Simulation summary

Crystal & Space group & System & measured & Method & Result \\
\hline
YOBr & P4/nmm & orbitals: Br O Y & - & r2SCAN+D4 & theoretical offset of the lowest direct gap above the band gap Eg in a free-standing single layer 0.00 eV; single-layer E_vac − E_VBM (E_vac − EF for a metal) 7.58 eV; vacuum potential step across an isolated monolayer 0.00 eV; theoretical bulk-to-monolayer band-gap widening 0.35 eV; total magnetic moment per area of an isolated single layer 0 μB per nm² \\
Na2SnSe2S & Cc, No. 9 & - & - & r2SCAN+rVV10 & atomic volume 25.8 Å^3/atom \\
KTh2AsSe3 & Cc, No. 9 & - & - & DFT-HSE06 & theoretical energy gap 1.69 eV \\
Y5Tl3 & P63/mcm, No. 193 & - & - & DFT-r2SCAN & mass density 7.49 g cm⁻³; energy relative to the most stable decomposition products 10 meV/atom; atomisation energy per atom 3.82 eV/atom; DOS at the Fermi level 1.08 per eV per atom \\
Ba2LuInSe5 & Cmc21, No. 36 & - & - & r2SCAN+rVV10 & atomic volume 29.3 Å^3/atom \\
CaVOS2 & P-1, No. 2 & - & - & DFT-r2SCAN & largest atom-resolved magnetic moment 1.05 Bohr magnetons; saturation magnetisation μ_0M_s 0.00 T; energy change from FM to the most stable non-FM ordering -13 meV per magnetic atom \\
UMnCN & Pnma & - & - & r2SCAN+rVV10 & net magnetization 0.00 μB per atom \\
BaBeAsH & P4/nmm, No. 129 & - & - & DFT-HSE06 & theoretical energy gap 1.52 eV \\
SrAlH3 & P21/m, No. 11 & - & - & DFT-HSE06 & theoretical direct gap Eg^dir 1.52 eV; mass density 2.73 g cm⁻³; energy relative to the most stable decomposition products 75 meV/atom \\
LaThTaO6 & C2, No. 5 & - & - & DFT-r2SCAN & net magnetization 0.00 μB per atom \\
HoCo3B2 & P6/mmm, No. 191 & - & volume = 10.99 Å³/atom (diffraction) & DFT-r2SCAN & atomic volume 10.6 Å^3/atom \\
ZnGaAsTe & R3m, No. 160 & - & - & r2SCAN+rVV10 & net magnetization 0.00 μB per atom \\